Simulation summary

r²SCAN predicts that Co₃Fe (space group I4/mmm) has an energy of formation of -0.01 eV per atom. r²SCAN predicts that Zr2Mo (space group Fd-3m) has an energy of formation of 0.02 eV per atom. r²SCAN+U+rVV10 predicts that CFeO₇S (space group P1̄) has an energy of formation of -1.34 eV per atom. r²SCAN+rVV10 predicts that AgCl₄Y (space group P2/m) has an energy of formation of -1.98 eV per atom. r²SCAN gives YBiGeO5 (space group Pbca) an energy of formation of -2.40 eV per atom. r²SCAN+rVV10 gives CmBr2Cl (space group Pm) an energy of formation of -2.24 eV per atom. r²SCAN predicts that AlMnNi₂ (space group I4/mmm) has an energy of formation of -0.51 eV per atom. When AlMnNi2 (alloy, Pm-3m) is measured, the formation enthalpy is -128 kJ/mol (high-temperature direct reaction calorimetry). r²SCAN predicts that Ba₅Si₆ (space group Cmmm) has an energy of formation of -0.51 eV per atom. r²SCAN gives BaCaAu2Sn2 (space group P-3m1) an energy of formation of -0.80 eV per atom. r²SCAN+rVV10 gives C₁₆H₂₆NiO₂S₄ (space group P1̄) an energy of formation of -0.20 eV per atom. r²SCAN+rVV10 predicts that Na₂Po₃U (space group C2/m) has an energy of formation of -0.86 eV per atom. r²SCAN+rVV10 predicts that Po₃Tl₂ (space group C2/c) has an energy of formation of -0.17 eV per atom. r²SCAN+rVV10 predicts that InSe₃Sn (space group P3̄1m) has an energy of formation of -0.48 eV per atom. r²SCAN predicts that La2MgIr3P4 (space group P-4m2) has an energy of formation of -1.11 eV per atom. r²SCAN predicts that NaLiMgSe2 (space group P3m1) has an energy of formation of -1.43 eV per atom. r²SCAN gives barium indate (space group Pmm2) an energy of formation of -2.26 eV per atom. r²SCAN predicts that AlNbPdTi (space group P4mm) has an energy of formation of -0.48 eV per atom. r²SCAN+U gives B₄Mn₃O₁₂Pb (space group R32) an energy of formation of -2.22 eV per atom. r²SCAN gives ordered Ta₀.₅Nb₂.₅W₂ (space group P4/mmm) an energy of formation of -0.02 eV per atom. r²SCAN+rVV10 predicts that In2ZrSe3 (space group P21/m) has an energy of formation of -0.96 eV per atom. r²SCAN predicts that CN₃Ti₄ (space group Pm3̄m) has an energy of formation of -1.73 eV per atom. r²SCAN+rVV10 predicts that CuKS₃Y (space group P2₁/m) has an energy of formation of -1.48 eV per atom. r²SCAN gives Pt₃Si₄ (space group C2/m) an energy of formation of -0.54 eV per atom. r²SCAN predicts that Hf₂LiN₄Pr (space group Cmcm) has an energy of formation of -1.71 eV per atom. r²SCAN+rVV10 gives AlSbTe₃ (space group P2₁/m) an energy of formation of -0.21 eV per atom. r²SCAN+U gives CaFeO2 (space group P-421m) an energy of formation of -2.35 eV per atom. r²SCAN gives LiS₃ScSr (space group P2₁/m) an energy of formation of -2.11 eV per atom. r²SCAN+U predicts that CoCr₂O₂₄P₆Ti₃ (space group P1) has an energy of formation of -2.59 eV per atom. r²SCAN predicts that Ca₃P₃Rh₂ (space group Cmcm) has an energy of formation of -1.11 eV per atom. r²SCAN gives Cu₂Si₃Sr₃ (space group Cmcm) an energy of formation of -0.40 eV per atom. r²SCAN gives La8Ir3Au3N (space group R-3m) an energy of formation of -0.86 eV per atom. r²SCAN gives NiRh2Te2 (space group Ibam) an energy of formation of -0.28 eV per atom.